First-principles data

[DFT (r2SCAN)] F6LuTl (R-3): volumetric mass density = 5.99 g/cm³, formation energy with respect to competing phases = 67 meV atom⁻¹, E_coh per atom = 4.59 eV atom⁻¹
[r²SCAN+rVV10] Al3KLiPt3Zn2 (P4/nmm): volumetric mass density = 7.84 g/cm³, formation energy with respect to competing phases = 101 meV atom⁻¹, E_coh per atom = 4.20 eV atom⁻¹, N(EF) = 0.34 per eV per atom
[DFT (r2SCAN)] Be5O7Zn2 (C2): volumetric mass density = 4.25 g/cm³, formation energy with respect to competing phases = 69 meV atom⁻¹, E_coh per atom = 5.51 eV atom⁻¹
[DFT (r2SCAN)] NaV11S2 (P4/mmm): volumetric mass density = 5.49 g/cm³, formation energy with respect to competing phases = 78 meV atom⁻¹, E_coh per atom = 4.51 eV atom⁻¹, N(EF) = 0.95 per eV per atom
[DFT (r2SCAN)] Ni23Ta8 (P-4m2), spin polarization neglected: volumetric mass density = 12.21 g/cm³, E_coh per atom = 5.79 eV atom⁻¹, N(EF) = 0.365 per eV per atom
[DFT (r2SCAN)] CoGe (cobalt monogermanide) (P-62m): volumetric mass density = 8.09 g/cm³, formation energy with respect to competing phases = 31 meV atom⁻¹, E_coh per atom = 4.38 eV atom⁻¹, N(EF) = 0.27 per eV per atom [experiment: CoGe (Ni3Sn4 type, C2/m): density 8.24 g/cm³ (pycnometric)]
[DFT (r2SCAN)] MgS (magnesium monosulfide) (Cm): volumetric mass density = 2.57 g/cm³, formation energy with respect to competing phases = 51 meV atom⁻¹, E_coh per atom = 3.96 eV atom⁻¹ [experiment: MgS (Fm-3m): density 2.68 g/cm³ (pycnometry), cohesive energy 4.04 eV per atom (with the zero-point energy taken out)]
[r²SCAN+U] MnO6PbTe (P312): volumetric mass density = 6.57 g/cm³, formation energy with respect to competing phases = -54 meV atom⁻¹ [experiment: MnO6PbTe (kuranakhite, orthorhombic): density 6.66 g/cm³ (X-ray density)]
[DFT (r2SCAN)] Hf5O9S (P-1): volumetric mass density = 9.83 g/cm³, formation energy with respect to competing phases = 52 meV atom⁻¹, E_coh per atom = 7.57 eV atom⁻¹
[r²SCAN+rVV10] IrCuSn2 (P-3m1): volumetric mass density = 10.81 g/cm³, E_coh per atom = 4.83 eV atom⁻¹, N(EF) = 0.417 per eV per atom
[DFT (r2SCAN)] C4Hf3N2ScZr2 (Pmma): volumetric mass density = 9.35 g/cm³, E_coh per atom = 7.53 eV atom⁻¹, N(EF) = 0.14 per eV per atom
[r²SCAN+rVV10] Be2Hf6PbSi4Te2 (Cmmm): volumetric mass density = 9.99 g/cm³, formation energy with respect to competing phases = 29 meV atom⁻¹, E_coh per atom = 5.75 eV atom⁻¹, N(EF) = 0.30 per eV per atom
[r²SCAN+rVV10] Ba2BiInSe5 (Cmc21): volumetric mass density = 6.02 g/cm³, formation energy with respect to competing phases = -24 meV atom⁻¹, E_coh per atom = 4.01 eV atom⁻¹ [experiment: density 6.049 g/cm³ (single crystal, 293 K, X-ray density, single-crystal X-ray diffraction)]
[DFT (r2SCAN)] HfRaSe3 (C2/m): volumetric mass density = 7.15 g/cm³, formation energy with respect to competing phases = -16 meV atom⁻¹, E_coh per atom = 4.97 eV atom⁻¹
[DFT (r2SCAN)] Li7N24Ti16 (Cmmm): volumetric mass density = 4.29 g/cm³, formation energy with respect to competing phases = 49 meV atom⁻¹, E_coh per atom = 5.85 eV atom⁻¹, N(EF) = 0.13 per eV per atom
[DFT (r2SCAN)] AlO3Ti6 (P-3m1): volumetric mass density = 4.81 g/cm³, formation energy with respect to competing phases = 80 meV atom⁻¹, E_coh per atom = 5.80 eV atom⁻¹, N(EF) = 0.30 per eV per atom
[DFT (r2SCAN)] FMgN3Sc4 (P3m1): volumetric mass density = 3.56 g/cm³, formation energy with respect to competing phases = 66 meV atom⁻¹, E_coh per atom = 5.72 eV atom⁻¹, N(EF) = 0.21 per eV per atom
[DFT (r2SCAN)] Mn2FeN3 (Cmcm): volumetric mass density = 5.46 g/cm³, E_coh per atom = 4.64 eV atom⁻¹, N(EF) = 0.225 per eV per atom
[DFT (r2SCAN)] BaLa5Sb6 (C2/m): volumetric mass density = 5.91 g/cm³, formation energy with respect to competing phases = 56 meV atom⁻¹, E_coh per atom = 4.51 eV atom⁻¹, N(EF) = 0.48 per eV per atom
[DFT (r2SCAN)] B3InIr6Sn2 (P-62m): volumetric mass density = 14.14 g/cm³, formation energy with respect to competing phases = 22 meV atom⁻¹, E_coh per atom = 6.10 eV atom⁻¹, N(EF) = 0.23 per eV per atom
[DFT (r2SCAN)] Pr3IrTe2 (C2/m): volumetric mass density = 7.70 g/cm³, formation energy with respect to competing phases = 27 meV atom⁻¹, N(EF) = 0.62 per eV per atom
[r²SCAN+U] Mo19O59Y (P1): volumetric mass density = 4.30 g/cm³, formation energy with respect to competing phases = 42 meV atom⁻¹
[DFT (r2SCAN)] O26Sr23 (P4mm): volumetric mass density = 4.76 g/cm³, formation energy with respect to competing phases = 41 meV atom⁻¹, E_coh per atom = 5.12 eV atom⁻¹
[r²SCAN+rVV10] Mg2N4TiZr (P2/m): volumetric mass density = 4.78 g/cm³, formation energy with respect to competing phases = 39 meV atom⁻¹, E_coh per atom = 5.83 eV atom⁻¹
[r²SCAN+rVV10] As2BeSn (Pna21): volumetric mass density = 5.24 g/cm³, E_coh per atom = 3.61 eV atom⁻¹
[DFT (r2SCAN)] C3In2Mn6 (P42/m): volumetric mass density = 7.02 g/cm³, E_coh per atom = 4.30 eV atom⁻¹, N(EF) = 0.313 per eV per atom
[DFT (r2SCAN)] GeLi3 (R-3m): volumetric mass density = 2.59 g/cm³, formation energy with respect to competing phases = -1 meV atom⁻¹, E_coh per atom = 2.53 eV atom⁻¹, N(EF) = 0.15 per eV per atom
[r²SCAN+rVV10] GeNaSeSr (P-42m): volumetric mass density = 3.86 g/cm³, formation energy with respect to competing phases = 113 meV atom⁻¹, E_coh per atom = 3.64 eV atom⁻¹
[DFT (r2SCAN)] Al8Hf2MgZn (Imm2): volumetric mass density = 5.46 g/cm³, E_coh per atom = 3.98 eV atom⁻¹, N(EF) = 0.338 per eV per atom
[r²SCAN+U] Fe7O16Si4Zn (Cm): volumetric mass density = 4.44 g/cm³, formation energy with respect to competing phases = 7 meV atom⁻¹
[DFT (r2SCAN)] Ag2CdS4Si (I-42m): volumetric mass density = 4.51 g/cm³, formation energy with respect to competing phases = 14 meV atom⁻¹, E_coh per atom = 3.47 eV atom⁻¹
[r²SCAN+U] Ni27O30Os2 (P-1): volumetric mass density = 7.31 g/cm³, formation energy with respect to competing phases = 89 meV atom⁻¹